[PBEsol] Cu3Nb4 (Cmmm), Hf dopant on a Nb site (HfNb) (15-fold site), 1 in 16: average DOS within approximately ±0.4 eV of the Fermi level = 0.882 states/eV per atom
[r2SCAN] AlIn3SbP2As (Ima2): V/N = 27.1 Å3/atom
[LDA] Sr3Hf3HO8 (I4/mcm), middle pair: highest spin moment of any atom = 0.000 μB
[HSE06] RuMg2H6 (Fm-3m): calculated minimum vertical band gap = 4.541 eV
[HSE06] MoNb4Ta3 (Im-3m): V/N = 17.6 Å3/atom
[PBEsol] AlPtCa (Pbcm): V/N = 20.4 Å3/atom [expt.: AlPtCa (Pnma): volume 19.82 Å³/atom (293 K, diffraction)]
[HISS] FeCo4Ni8 (C2/m), (001) surface, 10.1 Å film: workfunction = 3.96 eV
[HSE06] InAgLaMg (F-43m), (110) slab, 12.9 Å film (remark: doubtful: it includes the strain energy of another functional's geometry): specific surface energy = 0.84 J m-2